When Sn₂CSi (P3m1) (4.5 GPa) is calculated with MACE-MPA-0 (machine-learned potential), the volume is 20.6 Å³ per atom.
When Si₂GeO₆ (C2) ((010) biaxial strain, ε = -1.6%) is calculated with PBE, the volume is 13.3 Å³ per atom.
We ran PBEsol on CaY₂CrO₆ (R-3) ((0001) biaxial strain, ε = -3%) and found that its volume is 11.9 Å³ per atom.
We ran PBEsol on Co₂Cu (P-3m1) ((0001) biaxial strain, ε = -1.5%) and found that its volume is 10.5 Å³ per atom.
When ZrO2 (P42/nmc) (-1.5% biaxial strain in the (001) plane) is calculated with MACE-MPA-0 (machine-learned potential), the volume is 11.5 Å³ per atom. Experiment gives unstrained ZrO2 (P42/nmc) a volume of 11.13 Å³/atom (diffraction).
When NbMoS4 (P2/m) (at 1 GPa) is calculated with GFN1-xTB (tight binding), the volume is 15.9 Å³ per atom.
When NbWSTe₃ (P3m1) is calculated with rev-vdW-DF2, the volume is 23.9 Å³ per atom.
We ran GFN1-xTB (tight binding) on Si2CN4 (Aea2) (-1.2% biaxial strain in the (001) plane) and found that its volume is 14.1 Å³ per atom.
When BiScO3 (Pnma) is calculated with SevenNet-l3i5+D3(BJ) (machine-learned potential), the volume is 13.0 Å³ per atom. In experiments on BiScO3 (C2), the volume is 13.73 Å³/atom (diffraction).
We ran r2SCAN on Al₂Zr₂O₇ (C2/m) and found that its volume is 12.5 Å³ per atom.
We ran PBEsol on rock-salt LaTe (Fm-3m) and found that its volume is 32.6 Å³ per atom. Measurements on it find a volume of 32.91 Å³/atom (diffraction).
When Ga2InN2As (P3m1) (at 6 GPa) is calculated with SevenNet-l3i5 (machine-learned potential), the volume is 14.7 Å³ per atom.